SnSiGe2 (space group P3m1, no. 156), substitutional Al on the Sn site (next to 4 Ge), on 1 of 8 sublattice sites by PBE => substitution energy -0.1 eV
Fe2SeTe (space group P-6m2, no. 187) by PBE => lattice constant a 4.027 Å, lattice constant c 5.098 Å, density 7.381 g/cm³, mean distance to the nearest neighbour 2.518 Å, shortest distance between two atoms 2.383 Å
Ga3Se2S (space group Cm, no. 8), neutral Ga vacancy defect (site 6 of 6), periodic cell with 36 atoms by PBE+D3(BJ) => theoretical widest gap near the Fermi level 1.217 eV, theoretical gap between filled and empty levels 0.000 eV
rock-salt yttrium nitride (001) surface (space group Fm-3m, no. 225), 14.6 Å thick by BLYP (remark: doubtful: it includes the strain energy of another functional's geometry) => surface energy 0.8 J/m2
W2Ag (11-20) surface (space group P-3m1, no. 164), 4.6 Å thick by r2SCAN => density of states within about 0.2 eV of the Fermi level 0.897 states/eV per atom
rutile germanium dioxide, neutral Ge vacancy defect, supercell of 24 atoms, under oxygen-rich conditions by SevenNet-0 (machine-learned potential) => formation energy 6.5 eV
BiSbSe3 (space group R3m, no. 160), 2D slab, 1 layer thick by r²SCAN+rVV10 => cleavage energy 0.3 J/m2
TiTaRu2 (space group P4/mmm), (110) surface, 4.4 Å film by PBE => work function 4.3 eV
C54-titanium disilicide, substitutional W on the Ti site, on 1 of 12 sublattice sites by LDA => density of states within about 0.4 eV of the Fermi level 0.327 states/eV per atom
HfZr4N5 (space group R-3m, no. 166) by r2SCAN => density of states within about 0.4 eV of the Fermi level 0.314 states/eV per atom
collapsed tetragonal Ca122 (space group I4/mmm, no. 139), substitutional Co on the Fe site, on 1 of 10 sublattice sites by PBEsol => density of states within about 0.4 eV of the Fermi level 0.619 states/eV per atom
WMoSTe3 (space group P3m1), I substituting for Te (site 3 of 3), 8.33% I by rev-vdW-DF2 => theoretical gap between filled and empty levels 0.000 eV
Si3C (space group Imm2, no. 44) by Tersoff (force field) => volume 15 Å³/atom
MgCdZnTe3 (space group P3m1), (11-20) surface, 9.1 Å film by PET-OMat-S (machine-learned potential) => surface energy 0.2 J/m2
Ti4V4Mn4Fe3Co (space group I4mm, no. 107) by PBEsol => theoretical band gap 0.0 eV
PtTe (space group R-3m, no. 166) by PET-MAD-S 1.6 (machine-learned potential) => volume 24 Å³/atom; vs experiment: volume 22.65 Å³/atom (diffraction)
Mo2S3Te (space group P3m1), Bi substituting for Te, 1 in 4 by r²SCAN+D3(BJ) => lattice constant a 3.249 Å, lattice constant c 12.80 Å, mean distance from the doped site to its 3 nearest neighbours 2.887 Å, change in volume per atom 0.157 %
GeSi3 (space group P3m1, no. 156), substitutional As on the Ge site, 25% As-doped by PBE => theoretical gap between filled and empty levels 0.000 eV
Sb2SeTe2 (space group R-3m, no. 166), 2D slab, 1 layer thick by HSEsol (remark: doubtful) => electron affinity 4.1 eV
Mg3Se2Te (space group P-3m1, no. 164) by WC => theoretical gap between filled and empty levels 0.433 eV
In3PSb2 (space group Imm2, no. 44) by PET-MAD-S 1.6+D3(BJ) (machine-learned potential) => volume 31 Å³/atom
Cd2Al3InO8 (space group R-3m, no. 166) by MACE-MPA-0 (machine-learned potential) => shear modulus (Hill average) 64.76 GPa, Young's modulus (Hill average) 170.1 GPa, highest zone-centre vibration of the computed cell 673.5 cm⁻¹, energy of mixing from CdIn2O4 and CdAl2O4 in the Fd-3m structure 21.22 meV/atom, Poisson's ratio (Hill average) 0.313, longitudinal speed of sound in a polycrystal 6.524 km/s
W3S4Se2 (space group Cm, no. 8), 2D slab, 2 monolayers by MACE-MPA-0+D3(BJ) (machine-learned potential) => cleavage energy 0.5 J/m2
W4S3Se3Te2 (space group P3m1, no. 156), substitutional Cl on the Te site (site 1 of 2), on 1 of 6 sublattice sites by r²SCAN+D3(BJ) (remark: doubtful) => net spin moment of the cell 0.250 μB, largest spin moment on one atom 0.034 μB